Task: estimate the r2SCAN+rVV10 result for Mg3NF3 [Pm-3m, #221].
Answer: self-trapped hole (STH) binding energy 1.03 eV and hole polaron level above the VBM 2.55 eV

Q: What does r2SCAN+rVV10 give for the (0001) face of Ni2Zr25Br48 [R3m, #160]?
A: The surface energy is 0.15 J/m^2.

Q: What does r2SCAN give for Y8Ru3Pd21 [Fm-3m, #225]?
A: The theoretical density is 9.83 g cm⁻³, the energy above the convex hull of competing phases is 81 meV/atom, the E_coh is 5.04 eV/atom and the density of states at the Fermi energy is 0.48 per eV per atom.

Task: estimate the r2SCAN result for V3Re4N6 [P-6m2, #187].
Answer: calculated energy gap 0.00 eV

Task: estimate the G0W0 with the Wannier-Mott model (from r2SCAN) result for Sr3CaSe4 [Cmmm] (remark: with the binding by the Wannier-Mott model).
Answer: calculated optical bandgap at the G0W0/BSE level 3.85 eV and G0W0-BSE energy of the first direct exciton 3.88 eV

Q: What does r2SCAN+rVV10 give for Na2ZrSnS4 [P2/c, #13]?
A: The theoretical density is 3.66 g cm⁻³, the energy above the convex hull of competing phases is 28 meV/atom and the E_coh is 4.40 eV/atom.

Q: What does r2SCAN give for WOs [Pmma, #51]?
A: The theoretical density is 20.75 g cm⁻³, the energy above the convex hull of competing phases is 153 meV/atom, the E_coh is 7.89 eV/atom and the density of states at the Fermi energy is 0.97 per eV per atom.

Task: estimate the r2SCAN+rVV10 result for Rb2LiCuMg2Te3Se [P1].
Answer: G 13 GPa and tensile modulus 34 GPa

Task: estimate the HSE06 result for Ga23Si2As12P11 [P3m1, #156].
Answer: average volume per atom 21.7 A^3/atom

Task: estimate the r2SCAN result for Cu3As [Pm-3m, #221].
Answer: calculated energy gap 0.00 eV

Task: estimate the r2SCAN+rVV10 result for the (11-20) face of Rh2SbTe [P-6m2, #187].
Answer: surface energy 1.03 J/m^2

Q: What does r2SCAN give for Mg6Ti9N16 [R-3m, #166]?
A: The G is 138 GPa and the tensile modulus is 338 GPa.

Task: estimate the r2SCAN+rVV10 result for PdVTe2 [Pmna, #53].
Answer: largest local moment 2.00 μ_B, μ_0M_s 0.00 T, magnitude of the spin polarisation P at the Fermi energy 0.00 % and energy by which FM order is favored over the best competing order -49 meV per magnetic atom

Task: estimate the r2SCAN result for PbCeSi2O8 [I-4m2].
Answer: ΔEf -2.58 eV/atom

Q: What does r2SCAN give for SrPdC4 [P6/mmm, #191]?
A: The G is 56 GPa and the tensile modulus is 140 GPa.

Q: What does r2SCAN give for the (110) face of Cu7Se4 [I41/amd, #141]?
A: The surface energy is 0.37 J/m^2.

Q: What does r2SCAN give for Pd [Fm-3m, #225]?
A: The largest local moment is 0.44 μ_B, the μ_0M_s is 0.32 T, the magnitude of the spin polarisation P at the Fermi energy is 79 % and the energy by which FM order is favored over the best competing order is 11.7 meV per magnetic atom.

Task: estimate the r2SCAN result for BaAuSb [P63/mmc, #194].
Answer: average volume per atom 31.3 A^3/atom
In experiments on it, the volume is 30.23 Å³/atom (diffraction).

Task: estimate the r2SCAN+U result for CoGe4O10 [P42/mnm, #136].
Answer: calculated smallest direct band-gap energy Eg,dir 0.75 eV

Q: What does r2SCAN give for Ca2Zr3O8 [R-3m]?
A: The net magnetic moment μ is 0.00 Bohr magnetons per atom.

Q: What does r2SCAN give for Ba6Sr4Ac2Cu3O6N6 [Immm, #71]?
A: The theoretical density is 6.15 g cm⁻³, the energy above the convex hull of competing phases is 47 meV/atom, the E_coh is 4.75 eV/atom and the density of states at the Fermi energy is 0.28 per eV per atom.

Task: estimate the r2SCAN result for NiAl3Si2O10 [Pnn2, #34].
Answer: theoretical density 3.42 g cm⁻³, energy above the convex hull of competing phases 13 meV/atom and E_coh 6.17 eV/atom

Task: estimate the a hydrogen-like model (on r2SCAN+rVV10's band mass) result for C at the N position in WSi2N4 [R3m, #160] (remark: a hydrogen-like estimate).
Answer: acceptor transition level of the defect above the valence band maximum (HSE06) 0.17 eV and HSE06 depth of the defect's deepest level from the nearer band edge 0.17 eV

Task: estimate the r2SCAN result for La2NiSn6 [Fm-3m].
Answer: ΔEf -0.43 eV/atom

Q: What does r2SCAN give for the (001) surface of Zn26PdO27 [I4/mmm]?
A: The E_vac − E_VBM is 5.29 eV.

Q: What does rev-vdW-DF2 give for TaSe3 [P21/m, #11]?
A: The average volume per atom is 21.4 A^3/atom.

Q: What does r2SCAN give for ZnBeSe2 [Pm]?
A: The incompressibility is 71 GPa.

Task: estimate the r2SCAN result for the (001) surface of EuZn7V16O48 [C2/m] (remark: perhaps lowered by a distortion).
Answer: surface energy 1.14 J/m^2

Task: estimate the r2SCAN result for HfAl2 [P63/mmc] (no spin).
Answer: average volume per atom 17.0 A^3/atom

Task: estimate the r2SCAN result for the (001) face of Bi2WO6 [P212121, #19] (remark: perhaps lowered by a distortion).
Answer: surface energy 0.40 J/m^2

Task: estimate the r2SCAN result for YRu2Ge2 [I4/mmm, #139].
Answer: net magnetic moment μ 0.00 Bohr magnetons per atom

Q: What does r2SCAN give for CsBa2Au3 [Cmcm, #63]?
A: The calculated energy gap is 0.00 eV.